Calculated properties

SevenNet-0 (machine-learned potential) run on ordered Sn0.2Ge0.4Si0.4 (Cm, No. 8) (remark: without LO-TO splitting) finished: highest Γ-point phonon frequency = 394 1/cm
MACE-MPA-0 (machine-learned potential) run on FeZnTe2 (P-4m2, No. 115) finished: Voigt–Reuss–Hill shear modulus = 20.49 GPa, E_VRH = 53.64 GPa, maximum zone-centre vibrational frequency of the computational cell = 200.8 1/cm, Voigt-Reuss-Hill Poisson ratio ν_VRH = 0.309, longitudinal wave velocity of the polycrystalline aggregate = 3.706 km s⁻¹, polycrystalline transverse sound velocity = 1.948 km s⁻¹
DFT-PBE run on TiVC (R3m, No. 160) finished: ρ0λ averaged over transport directions = 9.144 10⁻¹⁶ Ω m², bulk resistivity × MFP, basal plane = 9.942 10⁻¹⁶ Ω m², ρλ figure of merit for c-axis transport = 7.880 10⁻¹⁶ Ω m², Voigt-Reuss-Hill Poisson ratio ν_VRH = 0.380, longitudinal wave velocity of the polycrystalline aggregate = 6.714 km s⁻¹, polycrystalline transverse sound velocity = 2.956 km s⁻¹
DFT-PBE run on IrCoSi4 (R-3m, No. 166) finished: mass density = 7.086 g/cm^3, nearest-neighbor distance averaged over all atoms = 2.333 Å, unit-cell edge length a = 3.874 Å, c lattice constant = 19.66 Å, average distance from the Ir site to its 8 nearest neighbors = 2.470 Å
DFT-PBE run on InFeO3 (Pm-3m, No. 221) finished: net spin moment = 0.5 μB/atom
rSCAN run on alpha-germanium telluride finished: cell volume per atom = 28 Å³/atom; vs measured: GeTe (Fm-3m): volume 27.27 Å³/atom (diffraction)
DFT-PBEsol run on ordered Ta0.4Nb0.6N (R-3m, No. 166) finished: calculated bandgap = 0.0 eV
PBE+D3(BJ) run on Sn3SiO8 (Pmm2) finished: directionally averaged hole effective mass (harmonic mean) = 1.823 m_e
r2SCAN+D3(BJ) run on 14H-SiC (P3m1), -1.6% biaxial strain in the (0001) plane finished: calculated direct band gap = 3.314 eV; vs measured: unstrained SiC (cubic, F-43m): smallest direct gap 6.0 eV (300 K)
DFT-PBEsol run on ordered Ta0.5Nb0.5C (P-6m2, No. 187), uniaxial ε_[11-20] = +3%, ε⊥ = 0 finished: density of states N(E) averaged over approximately EF ± 0.2 eV = 0.452 states/eV per atom, ⟨vF⟩ = 6.001 10⁵ m/s, uniaxial stress (+ tensile, − compressive) = 9.495 GPa
DFT-PBEsol run on ZrWO5 (I4mm), at 1.5 GPa finished: unit-cell edge length a = 5.290 Å, c lattice constant = 9.635 Å, mass density = 4.373 g/cm^3, nearest-neighbor distance averaged over all atoms = 1.865 Å, shortest Zr–neighbor distance in the first coordination shell = 1.999 Å, longest Zr bond length in the first coordination shell = 2.014 Å
GW (G₀W₀@PBE) run on wurtzite cadmium telluride finished: calculated bandgap = 1.3 eV; vs measured: CdTe (P63mc): band gap 1.47 eV (film, UV-Vis absorption)
DFT (LDA) run on rhombohedral BiFeO3 (R3c), +2% uniaxial strain along [0001] (remark: not the ground state) finished: density of states N(E) averaged over approximately EF ± 0.2 eV = 0.759 states/eV per atom, spin polarization ratio near the Fermi energy = -52.27 %, largest local magnetic moment (spin contribution) = 3.430 μ_B; vs measured: BiFeO3 (R3c): ordered moment 3.9 μB (for Fe, give or take 0.2, including the spin that spreads onto neighbouring oxygen, at 5 K, by inelastic neutron scattering, on a single crystal)
DFT-PBEsol run on Mn2IrPd (C2/m, No. 12), (001) biaxial strain, ε = -1% finished: calculated bandgap = 0.0 eV
EAM (force field) run on B11 TiAg (P4/nmm, No. 129), (001) biaxial strain, ε = +0.75% finished: elastic strain energy = 0.487 meV atom⁻¹, average of the two in-plane principal stresses (tension taken as positive) = 0.455 GPa
PBE+D3(BJ) run on WReS2Se2 (P-3m1, No. 164) finished: density of states N(E) averaged over approximately EF ± 0.4 eV = 0.437 states/eV per atom
DFT-PBEsol run on ordered In0.375Al0.625Sb (P3m1, No. 156) finished: cell volume per atom = 31 Å³/atom
PBE+D2 run on ScGeInTe4, nanosheet (remark: doubtful) finished: work function = 5.0 eV
PET-OMat-S (machine-learned potential) run on Ni2Cu5 (C2/m) finished: cell volume per atom = 11 Å³/atom
DFT-PBE run on InSc3N4 (P4/mmm), on the lattice of YSc3N4 finished: elastic stiffness coefficient c33 = 276.5 GPa, elastic stiffness coefficient c44 = 134.7 GPa, Voigt-Reuss-Hill Poisson ratio ν_VRH = 0.209, longitudinal wave velocity of the polycrystalline aggregate = 7.758 km s⁻¹, polycrystalline transverse sound velocity = 4.707 km s⁻¹, Debye temperature derived from elastic moduli = 668.8 K
PBE+D3(BJ) run on Mo4Se7Te (Pm), +1.5% biaxial strain in the (001) plane finished: unit-cell edge length a = 5.799 Å, cell length b = 3.351 Å, c lattice constant = 12.79 Å, mass density = 7.110 g/cm^3, nearest-neighbor distance averaged over all atoms = 2.551 Å, shortest Se–neighbor distance in the first coordination shell = 2.531 Å
DFT-PBEsol run on FeCoPdNi (Pmmm, No. 47), under uniaxial strain of -1% in the [100] direction finished: longest Fe bond length in the first coordination shell = 2.582 Å, average Poisson strain = 0.400 %
DFT-PBEsol run on CeRuSi (P4/nmm) finished: cell volume per atom = 19 Å³/atom; vs measured: volume 20.24 Å³/atom (diffraction)
PET-MAD-S 1.6 (machine-learned potential) run on LaRu4P12 (Im-3), +0.5% uniaxial strain along [001] finished: elastic strain energy = 0.319 meV atom⁻¹, uniaxial stress (+ tensile, − compressive) = 1.292 GPa
RPBE run on CGeSi (Imma, No. 74) finished: calculated bandgap = 0.0 eV
DFT-PBEsol run on SrCa2F6 (P-3m1, No. 164), (0001) biaxial strain, ε = -3.6% (remark: without LO-TO splitting) finished: highest Γ-point phonon frequency = 392 1/cm
DFT-PBEsol run on ordered Hf0.125Zr0.75Ti0.125N (P2/m, No. 10), under uniaxial strain of +1.5% in the [010] direction finished: cell volume per atom = 12 Å³/atom
DFT-PBE run on CoAu4 (P-1, No. 2) finished: net spin moment = 0.0 μB/atom
DFT-PBEsol run on WMoCuAl5 (P4/mmm, No. 123) (remark: doubtful: it includes the strain energy of another functional's geometry) finished: formation energy = -0.2 eV/atom
MACE-MPA-0 (machine-learned potential) run on NaLaHf2O6 (P4/mmm) finished: lowest ω_opt(Γ) (< 0 if imaginary) = -71.84 1/cm
DFT-r2SCAN run on rutile-type CaBr2 (P42/mnm), at 3 GPa finished: unit-cell edge length a = 6.616 Å, c lattice constant = 4.257 Å, mass density = 3.563 g/cm^3, nearest-neighbor distance averaged over all atoms = 2.809 Å, shortest Ca–neighbor distance in the first coordination shell = 2.809 Å, longest Ca bond length in the first coordination shell = 2.832 Å; vs measured: CaBr2 (Pnnm) at ambient pressure: density 3.353 g/cm³ (given as specific gravity)
TPSS run on PbBi2ZrO6 (Pmm2, No. 25) (remark: doubtful) finished: directionally averaged hole effective mass (harmonic mean) = 1.179 m_e